Computed values

According to a learned potential, at 300 K with vibrations, on a structure that the potential relaxed and DFT didn't, B2 Rh5 Si1 Zn2 (P4/mbm) has a V(300 K) from an ML potential including phonons of 12.06 A^3/atom.
At the a learned potential, at 300 K with vibrations, on a structure that the potential relaxed and DFT didn't level, Mg1 N3 Ni3 Sr2 (Amm2) shows a V(300 K) from an ML potential including phonons of 16.18 A^3/atom.
At the a learned potential, at 300 K with vibrations, on a structure that the potential relaxed and DFT didn't level, anti-Th3P4-type La₄Bi₃ shows a V(300 K) from an ML potential including phonons of 33.43 A^3/atom.
Experimentally, Zr2CuSb3 (P-4m2) has a volume of 22.51 Å³/atom (diffraction). According to a learned potential, at 300 K with vibrations, on a structure that the potential relaxed and DFT didn't, Zr2CuSb3 (P-4m2) has a V(300 K) from an ML potential including phonons of 21.81 A^3/atom.
At the a learned potential, at 300 K with vibrations, on a structure that the potential relaxed and DFT didn't level, In1 Li1 Ni4 (F4̄3m) shows a V(300 K) from an ML potential including phonons of 12.97 A^3/atom.
At the a learned potential, at 300 K with vibrations, on a structure that the potential relaxed and DFT didn't level, Ni1 Pb3 Zr5 (P6₃/mcm) shows a V(300 K) from an ML potential including phonons of 21.38 A^3/atom.
At the a learned potential, at 300 K with vibrations, on a structure that the potential relaxed and DFT didn't level, Bi1 Te3 Tl3 (R3c) shows a V(300 K) from an ML potential including phonons of 33.36 A^3/atom.
Experiment gives Li4 Mo1 O5 (P-1) a volume of 8.91 Å³/atom (diffraction). According to a learned potential, at 300 K with vibrations, on a structure that the potential relaxed and DFT didn't, Li4 Mo1 O5 (P1̄) has a V(300 K) from an ML potential including phonons of 8.93 A^3/atom.
According to a learned potential, at 300 K with vibrations, on a structure that the potential relaxed and DFT didn't, Zr5Hg3Cd (I4mm) has a V(300 K) from an ML potential including phonons of 21.22 A^3/atom.
According to a learned potential, at 300 K with vibrations, on a structure that the potential relaxed and DFT didn't, Dy3 Hg3 Sn2 (Cmcm) has a V(300 K) from an ML potential including phonons of 24.66 A^3/atom.
At the a learned potential, at 300 K with vibrations, on a structure that the potential relaxed and DFT didn't level, Tb2MgPd (Fm-3m) shows a V(300 K) from an ML potential including phonons of 23.92 A^3/atom.
According to a learned potential, at 300 K with vibrations, on a structure that the potential relaxed and DFT didn't, Y2Ag2Sn (P4/mbm) has a V(300 K) from an ML potential including phonons of 23.47 A^3/atom.
At the a learned potential, at 300 K with vibrations, on a structure that the potential relaxed and DFT didn't level, Bi1 Yb2 (I4/mmm) shows a V(300 K) from an ML potential including phonons of 32.12 A^3/atom.
According to a learned potential, at 300 K with vibrations, on a structure that the potential relaxed and DFT didn't, B2 Ga1 Mo2 (Cmmm) has a V(300 K) from an ML potential including phonons of 11.14 A^3/atom.
According to a learned potential, at 300 K with vibrations, on a structure that the potential relaxed and DFT didn't, In1 Rh3 Tb2 (P3̄m1) has a V(300 K) from an ML potential including phonons of 18.55 A^3/atom.
According to a learned potential, at 300 K with vibrations, on a structure that the potential relaxed and DFT didn't, Ru1 Y3 (Pnma) has a V(300 K) from an ML potential including phonons of 26.57 A^3/atom.
According to a learned potential, at 300 K with vibrations, on a structure that the potential relaxed and DFT didn't, Mg1 Ru1 Sn1 (P4/nmm) has a V(300 K) from an ML potential including phonons of 19.65 A^3/atom.
Experiment gives NiP3 (Im-3) a volume of 14.92 Å³/atom (diffraction). At the a learned potential, at 300 K with vibrations, on a structure that the potential relaxed and DFT didn't level, NiP3 (Im-3) shows a V(300 K) from an ML potential including phonons of 14.85 A^3/atom.
At the a learned potential, at 300 K with vibrations, on a structure that the potential relaxed and DFT didn't level, CaLaTc4Si4 (P4/mmm) shows a V(300 K) from an ML potential including phonons of 17.75 A^3/atom.
At the a learned potential, at 300 K with vibrations, on a structure that the potential relaxed and DFT didn't level, La2VRu3Si4 (C222) shows a V(300 K) from an ML potential including phonons of 17.78 A^3/atom.
According to a learned potential, at 300 K with vibrations, on a structure that the potential relaxed and DFT didn't, Ba1 Na1 O6 Si2 (Fm3̄m) has a V(300 K) from an ML potential including phonons of 9.94 A^3/atom.
At the a learned potential, at 300 K with vibrations, on a structure that the potential relaxed and DFT didn't level, In1 Pd2 Tb2 (Immm) shows a V(300 K) from an ML potential including phonons of 21.92 A^3/atom.
According to a learned potential, at 300 K with vibrations, on a structure that the potential relaxed and DFT didn't, ScNbSnB2 (P3m1) has a V(300 K) from an ML potential including phonons of 14.01 A^3/atom.
According to a learned potential, at 300 K with vibrations, on a structure that the potential relaxed and DFT didn't, La2 Mg1 Ru1 (Fm3̄m) has a V(300 K) from an ML potential including phonons of 25.61 A^3/atom.